First-principles data

hcp elemental sodium was studied in DFT (PBEsol), where its electronic density of states near the Fermi level (within about 0.4 eV) equals 0.474 states/eV per atom, its direction-averaged ω_p equals 6.047 eV, its Drude ħω_p (ab-plane component) equals 6.044 eV, its Drude plasma frequency for light polarized along c equals 6.052 eV, its mean ρ_0 × λ over crystal directions equals 13.91 10⁻¹⁶ Ω m² and its resistivity–mean free path product in the basal plane equals 13.92 10⁻¹⁶ Ω m². In the lab, Na (Im-3m) shows a plasma energy of 5.91 eV (from optical plasma edge, core polarisation neglected). In the lab, Na (bcc, Im-3m) shows a plasma energy of 5.71 eV (optical).
Within DFT (PBE), the (100) face of PbFCl-type BaFI (4.6 Å thick film) is found to have an ionisation energy of 6.15 eV.
The (100) face of Ta2O5 (tantalum(V) oxide) (Cmmm) (7.7 Å thick film) was studied in DFT (PBE), where its ionisation energy equals 6.45 eV.
Within revPBE, the (110) face of PtNiSi2 (P4mm) (6.9 Å thick film) is found to have an electronic density of states near the Fermi level (within about 0.2 eV) of 0.276 states/eV per atom.
Within PET-MAD-S 1.6 (machine-learned potential), Hf2ZrTiCu4Si8 (I4mm) is found to have an enthalpy of formation of -0.48 eV/atom.
Mo substituting for W in W (Im-3m) (1 in 32) was studied in SevenNet-l3i5 (machine-learned potential), where its energy of substitution equals -0.09 eV.
Within DFT (PBEsol), a S_C center (next to 2 Mo, 1 V and 3 W) in V2W2MoC3N2 (Cm) (with 11.1% sulfur) is found to have an electronic density of states near the Fermi level (within about 0.4 eV) of 0.203 states/eV per atom.
Ca4Se3SO12 (Pm) was studied in DFT (PBE), where its m_e* equals 1.54 m₀.
Within DFT (LDA), the (11-20) surface of AlNbN2 (R-3m) (8.6 Å film) is found to have an electronic density of states near the Fermi level (within about 0.2 eV) of 0.212 states/eV per atom.
A neutral O vacancy (site 1 of 2) in Sr2TiMnO6 (I4/m) (40-atom cell) was studied in DFT (LDA), where its avg. 1NN radial relaxation around the defect (+ outward, − inward) equals 0.075 Å and its maximum displacement of a host atom from its unrelaxed position equals 0.155 Å.
The (110) face of NaH (sodium hydride) (Fm-3m) (10.2 Å thick film) was studied in hybrid DFT (HSE06), where its theoretical direct band gap equals 4.350 eV.
The (100) face of Li2BaSi (Pmmn) (4.7 Å thick film) was studied in MACE-MPA-0 (machine-learned potential), where its surface formation energy equals 0.45 J/m².
Within PET-OMat-S (machine-learned potential), a C_B center in LaB6 (lanthanum hexaboride) (Pm-3m) (on 1 of 24 sublattice sites) is found to have an energy of substitution of 1.34 eV.
Within PET-OMat-S (machine-learned potential), a V_Hf⁰ center in hafnon (hafnium orthosilicate) (vs. pure elements, 36 atoms/cell) is found to have an energy of formation of 17.91 eV.
TiSn2S3Se3 (R3) was studied in DFT (LDA), where its theoretical energy band gap equals 0.00 eV.
A freestanding sheet of Sb2SeTe2 (R3m) (1 layer thick) was studied in HSEsol (remark: doubtful), where its ionisation energy equals 5.18 eV.
As substituting for S in rhombohedral Cr2S3 (R-3) (1 in 18) was studied in DFT (PBEsol), where its theoretical occupied-unoccupied gap equals 0.089 eV.
Within rev-vdW-DF2, a freestanding sheet of PtAsF (P3m1) (2 monolayers) is found to have an average distance from each atom to its closest neighbor of 2.359 Å, a thickness excluding van der Waals radii of 7.557 Å and an average spacing between neighboring layers of 4.997 Å.
B19 TiPt was studied in DFT (PBE), where its unit-cell parameter a equals 4.632 Å, its unit-cell edge length b equals 2.774 Å, its unit-cell edge length c equals 4.884 Å, its mass density equals 12.86 g/cm3, its average distance from each atom to its closest neighbor equals 2.757 Å and its shortest interatomic contact equals 2.757 Å. In the lab, it shows a = 4.59 Å (powder, X-ray diffraction, on the paper's own axes).
The (11-20) face of ordered CdSe0.5Te0.5 (R3m) (6.7 Å thick film) was studied in PBE+D3, where its theoretical energy band gap equals 1.52 eV.
The (100) face of ordered Hf0.5Ti0.5O2 (P-421m) (9.5 Å thick film) was studied in PET-OMat-S (machine-learned potential), where its surface formation energy equals 0.85 J/m².
YLuO3 (C2/m) was studied in DFT (r2SCAN), where its enthalpy of formation equals -3.81 eV/atom.
The (10-11) surface of PtTe (R-3m) (10.1 Å film) was studied in DFT (PBE) (remark: doubtful), where its electronic density of states near the Fermi level (within about 0.2 eV) equals 0.532 states/eV per atom.
cubic perovskite barium titanium oxide was studied in DFT (r2SCAN), where its m_e* equals 0.62 m₀. Experiment gives BaTiO3 (P4mm) an electron mass of 6.5 m_e (n-type).